Computed values

We ran r²SCAN on NbEuO4 (space group P2/c) and found that its volume is 12 Å³ per atom. When MgCN2 (space group P42/mmc) is calculated with PBE, the volume is 21 Å³ per atom. When Rb2AuInI6 (space group Cm) is calculated with r²SCAN+rVV10, the volume is 42 Å³ per atom. We ran PBE on Pt2OI2 (space group I4_1/amd) and found that its volume is 25 Å³ per atom. We ran r²SCAN+rVV10 on PtLaTe (space group Pnma) and found that its volume is 26 Å³ per atom. When TiBiLaO6 (space group P312) is calculated with PBE, the volume is 15 Å³ per atom. We ran r²SCAN+U on ReNiBi2AcO9 (space group Pna2_1) and found that its volume is 14 Å³ per atom. We ran r²SCAN on Tl3HfLu4 (space group I4/mcm) and found that its volume is 25 Å³ per atom. We ran HSE06 on half-Heusler AgMgAs and found that its volume is 21 Å³ per atom. Experiment gives it a volume of 20.25 Å³/atom (diffraction). We ran r²SCAN on Hf2Lu2O7 (space group P1) and found that its volume is 12 Å³ per atom. We ran r²SCAN+rVV10 on V4SrRb2O12 (space group P4/mmm) and found that its volume is 18 Å³ per atom. When FeCsF5 (space group P4/mmm) is calculated with r²SCAN+U, the volume is 19 Å³ per atom. When WMo3O12 (space group Cm) is calculated with r²SCAN, the volume is 13 Å³ per atom. We ran r²SCAN on PtRbAs (space group P2_1/c) (treated as non-magnetic) and found that its volume is 28 Å³ per atom. When PbCsCl3 (space group Pnma) is calculated with r²SCAN+rVV10, the volume is 32 Å³ per atom. As measured, PbCsCl3 (Pm-3m) has a volume of 35.22 Å³/atom (diffraction). When SnYK (space group P4/nmm) is calculated with r²SCAN, the volume is 40 Å³ per atom. When Be3CuS4 (space group R3m) is calculated with r²SCAN+rVV10, the volume is 15 Å³ per atom. We ran r²SCAN+rVV10 on BaAgSeF (space group P4/nmm) and found that its volume is 22 Å³ per atom. We ran r²SCAN on Re2LaSi2 (space group Imma) and found that its volume is 19 Å³ per atom. Experimentally, it has a volume of 18.08 Å³/atom (diffraction). We ran r²SCAN+U on La2CoRhO6 (space group C2/m) and found that its volume is 12 Å³ per atom. We ran r²SCAN on Be4MnSc (space group Cmmm) and found that its volume is 12 Å³ per atom. When RbOH·H2O (space group P2_1) is calculated with HSE06+D3, the volume is 11 Å³ per atom. We ran r²SCAN+U on ZnNi2F9 (space group P1) and found that its volume is 11 Å³ per atom. When Pb2OsBr6 (space group P21/c) is calculated with r²SCAN+rVV10, the volume is 28 Å³ per atom. When LaBaKI6 (space group P-31c) is calculated with r²SCAN, the volume is 51 Å³ per atom. When Ru2SrNaO6 (space group I4/mmm) is calculated with r²SCAN, the volume is 12 Å³ per atom. When vacancy-ordered double perovskite PdCs2Br6 (space group Fm-3m) is calculated with rev-vdW-DF2, the volume is 33 Å³ per atom. When ZnNiFe2Mn2 (space group P4/nmm) is calculated with r²SCAN, the volume is 13 Å³ per atom. We ran r²SCAN+rVV10 on Cu3AgS5 (space group R3m) and found that its volume is 18 Å³ per atom. We ran r²SCANh on CaC2-type BaC2 and found that its volume is 23 Å³ per atom. We ran r²SCAN+U on Li2Co2P3O11 (space group Cm) and found that its volume is 11 Å³ per atom. When V2O3F4 (space group Cc) is calculated with r²SCAN+U, the volume is 15 Å³ per atom.